DFT results

When Mg-site Cd (Cd$_{\mathrm{Mg}}$) (site 2 of 2) in magnesium scandium oxide Mg$_3$Sc$_9$O$_2$ (P$\bar{3}$m1, trigonal) (site fraction 1/6) is calculated with MACE-MPA-0 (machine-learned potential), the substitution energy E$_{sub}$ is -0.68 eV.

We ran r2SCAN meta-GGA on Pb substituting for Mg in post-perovskite MgGeO3 (Cmcm) (1 in 6) and found that its theoretical maximum gap around the Fermi energy is 1.858 eV and its theoretical energy separation between the highest filled and lowest empty states is 1.858 eV. Measurements on undoped MgGeO3 (Pbca) find an optical gap of 5.68 eV (polycrystal, 295 K, diffuse reflectance).

When an intermetallic TiMnAl$_2$(110) slab (P4/mmm, tetragonal) (5.9 Å thick film) is calculated with r2SCAN meta-GGA, the nearest-neighbor distance averaged over all atoms is 2.717 Å, the film thickness (nucleus to nucleus) is 4.051 Å and the shortest interatomic distance is 2.675 Å.

We ran BLYP on the (010) surface of BaLa5Sb6 (C2/m) (13.9 Å film) and found that its theoretical VBM–CBM gap is 0.00 eV.